Calculated properties

Task: estimate the LC-ωPBE result for MgZn₂Se₂Te (P3m1).
Answer: computed E_g^dir 6.064 eV

Q: What does r2SCAN give for ordered Sr₂Si₀.₅Ge₀.₅O₄ (F222)?
A: The lowest optical phonon frequency at Γ (imaginary shown as negative) is 69.01 cm^-1.

Task: estimate the LAK result for MgRuNiAl (F4̄3m).
Answer: E_form -0.43 eV/atom

Q: What does HSE06 give for hafnium monosulfide (I4₁md)?
A: The computed band gap is 0.31 eV.

Task: estimate the LDA result for potassium metagallate (I4̄2d).
Answer: orientationally averaged effective hole mass (harmonic average) 1.691 m_0, VRH shear modulus G 29.45 GPa, E_VRH 78.24 GPa, elastic modulus C11 173.1 GPa and elastic modulus C12 55.97 GPa

Task: estimate the PET-MAD-S 1.6 (machine-learned potential) result for MgSiSb₂ (Cm).
Answer: E_form -0.08 eV/atom

Q: What does r2SCAN give for SrLa2HfO6 (R3)?
A: The mass per unit volume is 6.688 g/cm^3, the average nearest-neighbor distance ⟨d_NN⟩ is 2.192 angstrom, the length of lattice vector a is 6.019 angstrom, the unit-cell parameter c is 15.19 angstrom and the ⟨d⟩ from the La site to its 6 NNs is 2.465 angstrom.

Task: estimate the PET-OMAD-S (machine-learned potential) result for BiSb3O8 (C2) (+1% biaxial strain in the (001) plane).
Answer: E_strained − E_unstrained 1.761 meV atom⁻¹ and mean in-plane stress σ_∥ (positive = tensile) 2.172 GPa

Task: estimate the HSE06 result for WMoIrCo (Pmmm).
Answer: lowest optical phonon frequency at Γ (imaginary shown as negative) 126.0 cm^-1

Q: What does AM05 give for W2TaVC2 (Cm)?
A: The atomic volume is 12.2 A^3/atom.

Q: What does HSE06 give for Ca₆ZrSe₈ (Fm3̄m) ((001)-plane biaxial strain: -2.25%, cell clamped out of plane)?
A: The average nearest-neighbor distance ⟨d_NN⟩ is 2.805 angstrom, the shortest Ca–neighbor distance in the first coordination shell is 2.883 angstrom and the longest Ca–neighbour distance in the first coordination sphere is 2.954 angstrom.

Q: What does HSE06 give for ordered In₀.₅Al₀.₅Sb₀.₂₅As₀.₇₅ (P4̄m2) (uniaxial strain ε = +0.75% along [001])?
A: The lowest optical phonon frequency at Γ (imaginary shown as negative) is 41.79 cm^-1.

Task: estimate the HSE06 result for PtGeSi (F-43m).
Answer: computed band gap 0.00 eV

Q: What does r2SCAN give for Au₂TiSe₃ (Imm2) (remark: doubtful)?
A: The average electronic part of the relative permittivity is 15.09 and the directionally averaged long-wavelength refractive index is 3.885.

Task: estimate the HSE06 result for KHClI (Pm).
Answer: E_form -1.10 eV/atom

Task: estimate the r2SCAN+D3(BJ) result for Li₄CuPBrCl (Imm2).
Answer: E_form -1.13 eV/atom

Q: What does optB88-vdW give for Ba₃Sr₃Te₂Se₄ (C2)?
A: The orientationally averaged effective hole mass (harmonic average) is 0.426 m_0.

Task: estimate the r2SCAN result for scandium(III) sulfide (R3̄) (pressure: 1.5 GPa).
Answer: atomic volume 21.3 A^3/atom

Task: estimate the HSE06 result for V2AlC MAX phase (P63/mmc) (-1% uniaxial strain along [11-20]).
Answer: computed band gap 0.00 eV
In experiments on unstrained V2AlC (MAX phase, P63/mmc), the band gap is 0 eV (a metal, no gap).

Q: What does r2SCAN give for kesterite CuAgZnSnS₄?
A: The computed E_g^dir is 0.336 eV.
In the lab, CuAgZnSnS4 (I-4) shows a band gap of 1.57 eV (film, reflectance).

Task: estimate the PBEsol+SOC result for Ti₃RhAl₃Sn₂ (P6̄2m).
Answer: electronic density of states near the Fermi level (within about 0.2 eV) 1.090 states/eV per atom

Task: estimate the revTPSS result for TiMoZn₄ (F4̄3m).
Answer: electronic density of states near the Fermi level (within about 0.2 eV) 0.442 states/eV per atom

Q: What does HSE06 give for Ta2AlC MAX phase (P63/mmc) (-1% biaxial strain in the (11-20) plane)?
A: The electronic density of states near the Fermi level (within about 0.2 eV) is 0.278 states/eV per atom, the E_strained − E_unstrained is 3.824 meV atom⁻¹ and the mean in-plane stress σ_∥ (positive = tensile) is -4.173 GPa.

Q: What does MACE-MPA-0 (machine-learned potential) give for Ba₄BiTeSBr (I4̄m2)?
A: The bulk modulus is 28 GPa.